Simulation summary

CoNa4O4 (P212121) / r²SCAN / largest atomic moment 2.93 μB / magnetisation 0.00 T / lead of parallel spins over the best other order -4 meV per magnetic atom
PdNiAc2O6 (R-3) / r²SCAN+rVV10 / largest atomic moment 1.43 μB / magnetisation 0.00 T / lead of parallel spins over the best other order -68 meV per magnetic atom
Ti6MnTeO16 (Pmmm) / r²SCAN+U / largest atomic moment 4.01 μB / magnetisation 0.00 T / lead of parallel spins over the best other order -9 meV per magnetic atom
CrRbCl3 (I4/mcm) / r²SCAN+U+rVV10 / largest atomic moment 3.47 μB / magnetisation 0.38 T / size of the spin polarisation at Fermi level 100 % / lead of parallel spins over the best other order 9.7 meV per magnetic atom
PtTm6Si2 (P-62m) / r²SCAN (remark: 4f moments left out) / largest atomic moment 0.17 μB / magnetisation 0.14 T / size of the spin polarisation at Fermi level 82 % / lead of parallel spins over the best other order 29.3 meV per magnetic atom
Co3MnB4 (Pmm2) / r²SCAN / largest atomic moment 2.26 μB / magnetisation 0.00 T / size of the spin polarisation at Fermi level 0.0 % / lead of parallel spins over the best other order -2.7 meV per magnetic atom; vs measured: Co0.75Mn0.25B (alloy, Pnma): saturation moment per atom = 0.2646 μB (VSM)
CoO (P4/nmm) / r²SCAN+U+rVV10 / largest atomic moment 2.50 μB / magnetisation 0.00 T / lead of parallel spins over the best other order -73.3 meV per magnetic atom; vs measured: CoO (NaCl type): ordered moment = 3.8 μB (for Co, low temperature, type 2 structure, moment 11.5 deg from [001], neutron diffraction)
MnAgCsO3 (Pmma) / r²SCAN+U (remark: the magnetic order is undecided) / largest atomic moment 2.54 μB / magnetisation 0.27 T / size of the spin polarisation at Fermi level 100 % / lead of parallel spins over the best other order 0.0 meV per magnetic atom
Mn2GdNa3O6 (P-1) / PBEsol / largest atomic moment 6.73 μB / magnetisation 0.00 T
VTiH4 (R-3m) / r²SCAN / largest atomic moment 1.14 μB / magnetisation 0.00 T / size of the spin polarisation at Fermi level 0.0 % / lead of parallel spins over the best other order -26 meV per magnetic atom
perovskite NiGdO3 (Pnma) / PBE / largest atomic moment 6.80 μB / magnetisation 1.69 T / size of the spin polarisation at Fermi level 33 % / lead of parallel spins over the best other order 0.0 meV per magnetic atom; vs measured: saturation moment per atom = 1.5 μB (powder, in a saturating field, 2 K, magnetization to 14 T)
Al11Gd3 (Immm) / r²SCAN / largest atomic moment 7.16 μB / magnetisation 0.00 T / size of the spin polarisation at Fermi level 0.0 % / lead of parallel spins over the best other order -5 meV per magnetic atom
OsScBa2O6 (P4/mmm) / r²SCAN / largest atomic moment 1.21 μB / magnetisation 0.00 T / lead of parallel spins over the best other order -189 meV per magnetic atom
VMnNa2O4 (Pc) / r²SCAN / largest atomic moment 3.86 μB / magnetisation 0.42 T / lead of parallel spins over the best other order -27 meV per magnetic atom
CaCoIr (Imma) / r²SCAN / largest atomic moment 1.77 μB / magnetisation 0.00 T / size of the spin polarisation at Fermi level 0.0 % / lead of parallel spins over the best other order -40 meV per magnetic atom
SnFe3 (Pm-3m) / r²SCAN / largest atomic moment 2.81 μB / magnetisation 1.65 T / size of the spin polarisation at Fermi level 14 %; vs measured: SnFe3 (D0_19, P63/mmc): ordered moment = 2.27 μB (for Fe, 77 K); SnFe3 (P63/mmc): saturation magnetisation = 1.48 T (300 K)
CuAgTlO4 (C2/c) / r²SCAN / largest atomic moment 0.57 μB / magnetisation 0.00 T / lead of parallel spins over the best other order -10.9 meV per magnetic atom
K4CuNiS4 (P-1) / r²SCAN / largest atomic moment 1.42 μB / magnetisation 0.00 T / lead of parallel spins over the best other order -6 meV per magnetic atom
U2BC (C2/m) / r²SCAN / largest atomic moment 0.70 μB / magnetisation 0.00 T / size of the spin polarisation at Fermi level 0.0 % / lead of parallel spins over the best other order -17 meV per magnetic atom
hexagonal MnSb / r²SCAN / largest atomic moment 3.88 μB / magnetisation 1.00 T / size of the spin polarisation at Fermi level 4 % / lead of parallel spins over the best other order 76.8 meV per magnetic atom; vs measured: ordered moment = 3.3 μB (NiAs type, powder, for Mn, 293 K, magnetic form factor extrapolated to zero scattering vector, neutron diffraction), saturation magnetisation = 0.89 T (pyrrhotite type, 298 K)
B2 RhMn / r²SCAN (remark: the magnetic order is undecided) / largest atomic moment 3.89 μB / magnetisation 0.00 T / size of the spin polarisation at Fermi level 0.0 % / lead of parallel spins over the best other order -1 meV per magnetic atom; vs measured: RhMn (tetragonal CuAu (L1_0) type, P4/mmm): ordered moment = 2.3 μB (for Mn, 77 K, neutron diffraction)
Ga2CoMn5 (Pmm2) / r²SCAN / largest atomic moment 3.72 μB / magnetisation 0.53 T / size of the spin polarisation at Fermi level 3 % / lead of parallel spins over the best other order -76 meV per magnetic atom
CoBeB (Fmmm) / r²SCAN / largest atomic moment 0.38 μB / magnetisation 0.00 T / size of the spin polarisation at Fermi level 0.0 % / lead of parallel spins over the best other order -1.7 meV per magnetic atom
CrNaF6 (R-3) / r²SCAN (remark: the magnetic order is undecided) / largest atomic moment 0.84 μB / magnetisation 0.11 T / lead of parallel spins over the best other order 0.0 meV per magnetic atom